Calculated properties

- AlB2-type ZrB2: r2SCAN+D4 lattice parameter a 3.161 angstrom, c 3.534 angstrom; vs observed: a = 3.15, c = 3.53 Å (AlB2 type)
- orthorhombic Cs2ZnGe3Te8 [No. 19]: revPBE+D3 lattice parameter a 8.094 angstrom, length of lattice vector b 12.826 angstrom, c 18.657 angstrom; vs observed: a = 8.134, b = 13.114, c = 18.826 Å (293 K, diffraction, on the paper's own axes)
- tetragonal YB4 [No. 127]: HSE06 lattice parameter a 7.085 angstrom, c 4.000 angstrom; vs observed: a = 7.098, c = 4.018 Å (UB4 type, 298 K)
- monoclinic Li2In2SiSe6 [No. 9]: HSE06+D3 lattice parameter a 12.471 angstrom, length of lattice vector b 7.179 angstrom, c 12.441 angstrom, crystallographic angle β 110.32 degrees; vs observed: a = 12.621, b = 7.379, c = 12.58 Å (single crystal, 296 K, single-crystal diffraction, on the paper's own axes)